Simulation summary

Formula	Space group	Case	lab value	Method	Remark	Result
BaB2HfO6	R-3	-1% uniaxial strain along [11-20]	-	HSE	-	unit cell dimension c 17.29 Å; ρ 5.497 g/cm³; mean NN distance 1.579 Å; minimum distance from B to its nearest neighbors 1.368 Å; first-shell B bond distance (max.) 1.370 Å; mean transverse normal strain 0.406 %
Ti5 W1	#123	-	-	r²SCAN	doubtful: two programs disagree under PBEsol	unit cell dimension c 10.18 Å
Cs2 O2 S2 W1	#15	-	-	r²SCAN	doubtful: two programs disagree under PBEsol	unit cell dimension c 10.23 Å
nickel perrhenate	#164	(0001) biaxial strain, ε = +3%	unstrained NiRe2O8 (P-3m1): c = 6.141 Å (single crystal, 295 K, single-crystal X-ray diffraction)	r²SCAN+rVV10	doubtful	unit cell dimension c 5.536 Å; ρ 5.733 g/cm³; lattice strain perpendicular to the (0001) planes -7.433 %
F6 Ga1 Sn1 Tl1	#143	-	-	rVV10	doubtful	unit cell dimension c 5.064 Å
BaPd2Zn2	Fmmm	-	-	GGA-PBEsol	-	unit cell dimension c 10.87 Å; ρ 7.805 g/cm³; mean NN distance 2.713 Å; average distance from Ba to its 16 nearest neighbors 3.419 Å
La1 N1 Rh2 Si2	#139	(100) biaxial strain, ε = +3%	-	r²SCAN	-	unit cell dimension c 12.08 Å; ρ 7.038 g/cm³; mean NN distance 2.141 Å; minimum distance from La to its nearest neighbors 2.849 Å; first-shell La bond distance (max.) 2.849 Å; lattice strain perpendicular to the (100) planes -2.979 %
ordered Sn0.5Si0.5O2	#82	-1.2% axial strain in the [100] direction	-	HSE	-	unit cell dimension c 7.884 Å; ρ 3.195 g/cm³; mean NN distance 1.672 Å; minimum distance from O to its nearest neighbors 1.621 Å; first-shell O bond distance (max.) 1.622 Å; mean transverse normal strain 0.117 %
cinnabar (HgS)	P3221	+3% biaxial strain in the (0001) plane	unstrained HgS (cinnabar, P3121): a = 4.15, c = 9.51 Å, density = 8.09 g/cm³	r²SCAN+D3(BJ)	-	unit cell dimension c 9.378 Å; ρ 7.683 g/cm³; mean NN distance 2.380 Å; minimum distance from S to its nearest neighbors 2.380 Å; first-shell S bond distance (max.) 2.380 Å; lattice strain perpendicular to the (0001) planes -1.858 %
zinc oxide	-	(10-10) biaxial strain, ε = -3%	unstrained ZnO (wurtzite, P63mc): a = 3.25, c = 5.21 Å (300 K); unstrained ZnO (zincite, P63mc): density = 5.606 g/cm³	HSE	-	unit cell dimension c 5.065 Å; ρ 5.824 g/cm³; mean NN distance 1.962 Å; minimum distance from Zn to its nearest neighbors 1.962 Å; first-shell Zn bond distance (max.) 1.972 Å; lattice strain perpendicular to the (10-10) planes 3.257 %
Bi1 Na1 O2	#15	-	a = 7.392, b = 7.255, c = 5.882 Å (diffraction, on the paper's own axes)	GGA-PBEsol	-	unit cell dimension c 5.899 Å; ρ 7.205 g/cm³; β (conventional cell) 126.7 deg
As2 B1 Ga1	#160	(10-10) biaxial strain, ε = +1%	-	r²SCAN	-	unit cell dimension c 18.59 Å; ρ 5.191 g/cm³; mean NN distance 2.186 Å; minimum distance from B to its nearest neighbors 2.082 Å; first-shell B bond distance (max.) 2.248 Å; lattice strain perpendicular to the (10-10) planes -0.467 %